Calculated properties

With HSE06, we obtain for PdAl₂ (space group No. 225) (+1.2% biaxial strain in the (001) plane) (remark: without LO-TO splitting) a highest phonon wavenumber at q = 0 (without LO–TO splitting) of 289 cm-1.
Calculations on Nb₂PdSi₂ (space group No. 71) (+1.5% uniaxial strain along [100], other dimensions held) with r2SCAN (remark: without LO-TO splitting) yield a highest phonon wavenumber at q = 0 (without LO–TO splitting) of 472 cm-1.
Calculations on AgYSn₂ (space group No. 123) (on the lattice of MgYSn2) with HSE06 (remark: without LO-TO splitting) yield a highest phonon wavenumber at q = 0 (without LO–TO splitting) of 177 cm-1.
With PBEsol, we obtain for CdZn2SeTe2 (space group I-4m2) (remark: without LO-TO splitting) a highest phonon wavenumber at q = 0 (without LO–TO splitting) of 195 cm-1.
With PET-OMat-S (machine-learned potential), we obtain for ordered Hf₁.₅Ti₀.₅Sn (space group No. 42) (on the lattice of Hf3TiGe2) (remark: without LO-TO splitting) a highest phonon wavenumber at q = 0 (without LO–TO splitting) of 336 cm-1.
Measurements on SrCO3 (Pnma) find a highest zone-centre phonon of 1546 cm⁻¹ (298 K, Raman spectroscopy). With HSE06, we obtain for SrCO₃ (space group No. 160) (remark: without LO-TO splitting) a highest phonon wavenumber at q = 0 (without LO–TO splitting) of 1483 cm-1.
Calculations on HgSnSe (space group No. 67) (-1% biaxial strain in the (001) plane) with r²SCAN+rVV10 (remark: without LO-TO splitting) yield a highest phonon wavenumber at q = 0 (without LO–TO splitting) of 143 cm-1.
With PBEsol, we obtain for YbHgSn (space group No. 186) (+2% biaxial strain in the (0001) plane) (remark: without LO-TO splitting) a highest phonon wavenumber at q = 0 (without LO–TO splitting) of 130 cm-1.